Calculated properties

Compound & Symmetry & Functional & Result & experimental value \\
\hline
monoclinic FrUTaO₆ & P2₁ & GGA-PBEsol & theoretical energy gap 1.82 eV & - \\
Ta₃AlC₂ MAX phase & - & r²SCAN & V/N 13.2 Å³/atom & volume 13.18 Å³/atom (293 K, diffraction) \\
tetragonal Hf₄PtAg & P4/mmm & GGA-PBEsol & coherence length ξ of the defect-free superconductor 2139 nm; λ_ep⟨(ħω)²⟩ 53 meV²; λ_L (clean limit) 61 nm; ω_log 9.3 meV & - \\
SrCd5 & P6/mmm & r²SCAN & mass density 7.18 g cm⁻³; energy above the convex hull of competing phases 7 meV atom⁻¹; E_coh per atom 1.44 eV atom⁻¹; N(E_F) 0.35 per eV per atom & - \\